DFT results

With r²SCAN+D3(BJ), we obtain for La3Sn in Pm-3m an average volume per atom of 31.3 Å³/atom. Measurements on it find a volume of 33.65 Å³/atom (diffraction).